LaGaPBi in C2221 by PET-MAD-S 1.6 (machine-learned potential) => modulus of rigidity (Hill average) 32.22 GPa, E_VRH 82.45 GPa, ν_VRH 0.280, longitudinal wave speed cL in a polycrystal 3.818 km/s, isotropic aggregate VS 2.112 km/s, elastic-constant Debye temperature TD 237.1 K
copper(II) selenide in No. 87, in the unit cell of AuSe by DFT-LDA => calculated bandgap energy 0.0 eV
SnAl2GaRhSc3Ge in No. 44 by PET-MAD-S 1.6 (machine-learned potential) => isotropic aggregate VS 3.233 km/s, elastic-constant Debye temperature TD 404.4 K
C10H24Cu2N4O8 in No. 2, pressure: 4 GPa by rVV10 (remark: not the ground state; doubtful; without LO-TO splitting) => highest-frequency Γ mode without LO–TO splitting 3125 1/cm
Hf4S6SeTe in No. 156 by rev-vdW-DF2 => cell volume per atom 23 A^3/atom
C18H18Br2N2O2 in No. 2 by HSE06+D3(BJ) => calculated direct gap Eg,dir 4.503 eV, reciprocal of the direction-averaged inverse hole effective mass 3.990 mₑ
Ru4PtPd4Co4 in No. 87 by PET-OMat-S (machine-learned potential) => C44 134.3 GPa, ν_VRH 0.286, longitudinal wave speed cL in a polycrystal 5.120 km/s, isotropic aggregate VS 2.805 km/s, elastic-constant Debye temperature TD 389.7 K
AgCo6 in No. 12, in the unit cell of Co6Cu by r2SCAN meta-GGA => net magnetic moment μ 1.5 μB per atom
Zn2Sn3CaO6 in No. 35 by vdW-DF-cx (remark: doubtful: it includes the strain energy of another functional's geometry) => ΔHf -1.5 eV/atom
BaLiOH in No. 129 by MACE-MPA-0 (machine-learned potential) => ΔHf -1.5 eV/atom
TaTlF8 in No. 38 by HSE06 hybrid DFT => strong-absorption onset (α = 10 μm⁻¹) 5.648 eV, R at 589 nm 5.112 %, index of refraction at 589 nm 1.584, 589 nm extinction coefficient 0.000
mercurous chloride in No. 139 by r2SCAN+D3(BJ) => reciprocal of the direction-averaged inverse hole effective mass 1.228 mₑ
Ni3Pt5 in No. 65, spin-unpolarized by MS-B86bl => calculated bandgap energy 0.0 eV
yttrium titanium tantalate in No. 163 by SevenNet-l3i5 (machine-learned potential) => cell volume per atom 13 A^3/atom
ordered Hf0.5Ti2.5C2 in No. 156 by rev-vdW-DF2 (remark: doubtful: it includes the strain energy of another functional's geometry) => ΔHf -0.8 eV/atom
Pt5SSe8Te in No. 156, biaxial ε∥ = +2%, (0001) plane by r2SCAN+D3(BJ) => cell volume per atom 21 A^3/atom
ScB4P5 in I-4 by r2SCAN meta-GGA => ΔHf -0.3 eV/atom
In9AgNi5 in No. 157, biaxial ε∥ = -1%, (0001) plane by DFT (PBEsol) => calculated bandgap energy 0.0 eV
stannite copper cadmium tin sulfide in No. 121, under uniaxial strain of -1% in the [100] direction by MACE-MPA-0+D3(BJ) (machine-learned potential) => cell volume per atom 21 A^3/atom
Rh in R-3m, at 6 GPa by MACE-MPA-0 (machine-learned potential) => cell volume per atom 14 A^3/atom; vs expt.: Rh (Fm-3m) at ambient pressure: volume 13.75 Å³/atom (diffraction)
Cr4ScC4 in No. 87, under uniaxial strain of -0.5% in the [110] direction by DFT (PBEsol) => cell volume per atom 10 A^3/atom
ordered Ge1.5Si0.5C in No. 44 by GFN1-xTB (tight binding) => min. optical phonon freq. at Γ (imag. as negative) -842.0 1/cm
Ni4Ir3W in No. 139, in the unit cell of WCo3Ni4 by OFR2 => N(E) within ~0.2 eV of EF 0.847 states/eV per atom
PbGa4Ca5 in No. 123 by DFT-LDA => cell volume per atom 23 A^3/atom
CrGeO3 in No. 51, collinear AFM, moments changing sign from one (100) plane to the next by DFT-LDA => net magnetic moment μ 0.0 μB per atom
C9H5F3MoO3 in No. 1, pressure: 8 GPa by rVV10 => calculated direct gap Eg,dir 2.894 eV
Co2Pt3Ni2 in I4mm by DFT (PBEsol) => net magnetic moment μ 0.8 μB per atom
Zn2Ag2Sr3Sb4 in No. 164 by DFT (PBEsol) => cell volume per atom 27 A^3/atom
CH4N2O in No. 113, pressure: 3 GPa by r2SCAN+D3(BJ) => calculated direct gap Eg,dir 5.780 eV; vs expt.: CH4N2O (P-421m) at ambient pressure: optical gap 6.18 eV (optical data)
C6H11Cl3O2 in No. 14, pressure: 4 GPa by rVV10 => cell volume per atom 9 A^3/atom; vs expt.: C6H11Cl3O2 (P21/c) at ambient pressure: volume 11.18 Å³/atom (203 K, diffraction)
In4HgP4Se in No. 160 by HSE06 hybrid DFT => calculated bandgap energy 1.0 eV
Zn8Ta3Hf in No. 156 by MACE-MPA-0 (machine-learned potential) (remark: without LO-TO splitting) => highest-frequency Γ mode without LO–TO splitting 283 1/cm